Simulation summary

At the PBE level, the (11-20) surface of AgGaO2 (space group P3m1) (6.4 Å film) (remark: doubtful: the cells may differ in a second way, such as a distortion that only some of them made, so their differences needn't come from the stated change) shows an average nearest-neighbor distance of 1.956 angstrom, a film thickness t from the outermost nuclear positions of 5.425 angstrom and a minimum interatomic distance of 1.791 angstrom. At the PBEsol level, the monoclinic Ga₂O₃ (100) surface (t_film = 11.9 Å) shows a specific surface energy of 0.6 J/m^2. According to PBE, a neutral missing tin atom (VSn) (site 2 of 2) in monoclinic ordered Mg₀.₅Cd₀.₅SnO₃ (space group No. 8) (supercell of 30 atoms) has a mean radial displacement of the defect's first coordination shell (positive outward) of 0.283 angstrom and a displacement d_max of the most displaced host atom of 0.440 angstrom. According to LDA, K2AlInTe4 (space group I-42m) has an atomic volume of 31 Å³ per atom. At the HSE06@PBE level, orthorhombic SrH₄O₃ (space group No. 26) shows a calculated direct band gap of 6.279 eV. According to PBE, the tetragonal MoN (110) surface (space group No. 139) (t_film = 8.0 Å) has a specific surface energy of 1.6 J/m^2. At the LAK level, hafnium replacing scandium (HfSc) in cubic Sc₄Ir₇Si₆ (space group No. 229) (1 in every 8 substituted) shows a density of electronic states g(E) within roughly 0.4 eV on either side of the Fermi level of 0.387 states/eV per atom. According to r2SCAN, chalcopyrite ZnSnP₂ has an atomic volume of 23 Å³ per atom. At the PBEsol level, bismuth replacing molybdenum (BiMo) in hexagonal Mg₂MoN₂Cl (space group No. 187) (1 in every 4 substituted) shows an energy of substitution of 2.3 eV. At the PBEsol level, Na2TaBiO6 (space group P4/mmm) (remark: doubtful) shows a density of electronic states g(E) within roughly 0.4 eV on either side of the Fermi level of 0.154 states/eV per atom. According to r2SCAN, cubic Au₅Cd₈ (space group No. 217) has a formation enthalpy of -0.2 eV per atom. According to RPBE, the L11 NiCu (11-20) surface (space group No. 166) (t_film = 7.4 Å) (remark: doubtful) has a net magnetic moment μ of 0.2 Bohr magnetons per atom. According to r2SCAN+D3(BJ), a two-dimensional structure of rhombohedral BiSbTe₂Se (space group No. 160) (2-layer) (remark: doubtful: it includes the strain energy of another functional's geometry) has an energy of cleavage of 0.3 J/m^2. According to PW91, tetragonal InBi (space group No. 129) (remark: doubtful) has an average band velocity magnitude at EF of 6.658 10⁵ m/s. At the LAK level, rhombohedral CuCrS₂ (space group No. 160) shows a largest single-site spin moment (m_max) of 3.082 μB. Measurements on it find an ordered moment of 2.37 μB (for Cr, by neutron diffraction). At the PBEsol level, N-phase NaNbO₃ shows a Hill shear modulus of 54.23 GPa, a VRH-averaged elastic modulus E of 141.0 GPa, an elastic stiffness constant C11 of 213.4 GPa, an elastic stiffness constant C12 of 76.03 GPa, an elastic stiffness constant C13 of 69.05 GPa and an elastic stiffness constant C33 of 201.3 GPa. According to PBE, matlockite-type SrFCl (space group P4/nmm) has a calculated maximum gap around the Fermi energy of 5.949 eV and a calculated gap between the highest occupied and lowest unoccupied levels of 5.949 eV. At the PBEsol level, rhombohedral CaCdSn₂O₆ (space group No. 146) shows a bulk modulus of 125 GPa. At the PW91 level, the monoclinic TiW₄ (110) surface (space group No. 12) (t_film = 8.4 Å) shows a WF of 4.0 eV. At the RPBE level, the tetragonal GeO₂ (001) surface (space group No. 141) (t_film = 11.4 Å) (remark: doubtful: it includes the strain energy of another functional's geometry) shows a specific surface energy of 1.4 J/m^2. According to PBE, the orthorhombic TiO₂ (001) surface (space group No. 62) (t_film = 9.1 Å) has a specific surface energy of 0.7 J/m^2. As measured, TiO2 (rutile, P42/mnm) has a mean surface energy of 2.2 J/m² (surface enthalpy). According to r2SCAN, Sn2Si3C4Ge (space group P3m1) has a density of electronic states g(E) within roughly 0.2 eV on either side of the Fermi level of 0.096 states/eV per atom. According to PET-OMat-S (machine-learned potential), orthorhombic ordered AlP₀.₆As₀.₄ (space group No. 44) has an atomic volume of 22 Å³ per atom. At the PBE+D3(BJ) level, a two-dimensional structure of monoclinic BiSb₃Te₆ (space group No. 8) (2-layer) shows an ionization potential (IP) of 4.7 eV.